Simulation summary

* corundum-type Ti2O3 (R-3c): SevenNet-0 (machine-learned potential) volume per atom 10.6 Å³/atom; vs experiment: volume = 10.44 Å³/atom (diffraction)